Computed values

Task: estimate the DFT (r2SCAN) result for Zr2Fe5SnB2 in P4/mbm.
Answer: energy of formation -0.22 eV per atom

Task: estimate the r2SCAN+rVV10 result for BiAl3O6 in R-3.
Answer: volume 11.3 Å³ per atom

Task: estimate the DFT (r2SCAN) result for B20-type manganese monogermanide.
Answer: largest atomic moment 3.19 μB, magnetisation 0.00 T, size of the spin polarisation at Fermi level 0.00 % and lead of parallel spins over the best other order -19 meV per magnetic atom
In the lab, it shows an ordered moment of 1.81 μB (for Mn, in a model of a helix of constant moment, at 1.8 K, by neutron diffraction, on a powder) and a saturation moment per atom of 1 μB (cubic B20 (FeSi type), ceramic, high-field magnetisation).

Task: estimate the DFT (r2SCAN) result for MnTa in Pm-3m.
Answer: energy of formation -0.13 eV per atom

Q: What does r2SCAN+rVV10 give for Gd2O5Sn in Cm (remark: the magnetic order is undecided)?
A: The largest atomic moment is 6.85 μB, the magnetisation is 0.19 T and the lead of parallel spins over the best other order is -3 meV per magnetic atom.

Q: What does DFT (r2SCAN) give for a (107)-oriented Fe6Mn2Ta surface in I41/amd?
A: The surface energy is 2.40 J/m².

Task: estimate the PBEsol+DMFT at 600 K with J = 1.2 eV and a fixed double counting, paramagnetic result for westerveldite (iron monoarsenide) (j: 1.2, double counting: fixed, bands: pbesol, kelvin: 600).
Answer: paramagnet's gap by DMFT 0.0 eV, mass enhancement by DMFT 3.35, electronic heat capacity coefficient γ by DMFT, per formula unit 23.5 mJ/(mol K²), paramagnet's largest lasting local moment along one axis by DMFT 1.31 μB and largest instantaneous local moment along one axis by DMFT 2.17 μB
When FeAs (Pnma) is measured, the band gap is 0 eV (metallic, no gap).

Task: estimate the DFT (r2SCAN) result for WMo2N6 in P3m1.
Answer: shear modulus 225 GPa and Young's modulus 558 GPa

Q: What does DFT (PBEsol) give for Sn2V in Fddd?
A: The density is 8.13 g/cm³, the energy above competing phases is -57 meV/atom and the states at Fermi level is 0.71 per eV per atom.

Q: What does r2SCAN+rVV10 give for CuMg2InSe4 in Cm?
A: The shear modulus is 18 GPa and the Young's modulus is 49 GPa.

Q: What does DFT (r2SCAN) give for Zr2Cr4Si5 in Ibam?
A: The largest atomic moment is 1.86 μB, the magnetisation is 0.00 T, the size of the spin polarisation at Fermi level is 0.00 % and the lead of parallel spins over the best other order is -63 meV per magnetic atom.

Task: estimate the DFT (r2SCAN) result for CoIn2Lu in I4/mmm (nonmagnetic calculation).
Answer: volume 19.8 Å³ per atom

Task: estimate the hybrid DFT (HSE06) result for BrI2Sc2 in C2/m.
Answer: calculated band gap 0.84 eV

Task: estimate the PBE0 result for B2HfO6Sr in R3.
Answer: net moment 0.00 μB per atom

Q: What does DFT (r2SCAN) give for As3Ta4 in I-43d?
A: The density is 13.19 g/cm³, the energy above competing phases is 204 meV/atom, the cohesive energy is 6.15 eV/atom and the states at Fermi level is 0.55 per eV per atom.

Task: estimate the diffusion Monte Carlo on cohesion (with LDA's fixed nodes) result for Mg4ScPS4 in I4/m.
Answer: cohesive energy by diffusion Monte Carlo 4.13 eV per atom

Q: What does r2SCAN+rVV10 give for CaSrTe4Th in P2/m?
A: The density is 5.35 g/cm³ and the cohesive energy is 4.63 eV/atom.

Task: estimate the r2SCAN+rVV10 result for B2CO6Sb in P1.
Answer: volume 12.4 Å³ per atom

Q: What does r2SCAN+rVV10 give for Cu2MgS5Y2 in P21/c?
A: The volume is 18.5 Å³ per atom.

Task: estimate the r2SCAN+U+rVV10 result for NiO7W2 in C2/c.
Answer: volume 11.2 Å³ per atom

Task: estimate the r2SCAN+rVV10 result for Fr5InTe4 in C2.
Answer: net moment 0.00 μB per atom

Task: estimate the r2SCAN+rVV10 result for Cu2P2Pt in P1.
Answer: energy of formation -0.40 eV per atom

Task: estimate the r2SCAN+rVV10 result for Ge2S6Si in Fdd2.
Answer: density 2.96 g/cm³, energy above competing phases 0 meV/atom and cohesive energy 4.01 eV/atom

Q: What does DFT (r2SCAN) give for Cs2PbCdSe4 in C2?
A: The volume is 38.8 Å³ per atom.